First-principles data

r2SCAN gives La6Cu16Al7 (Fm-3m) a volume of 17.5 Å3/atom.
r2SCAN+U gives cubic Cu3WO6 (Pa-3) a volume of 11.8 Å3/atom. In experiments on it, the volume is 11.75 Å³/atom (diffraction).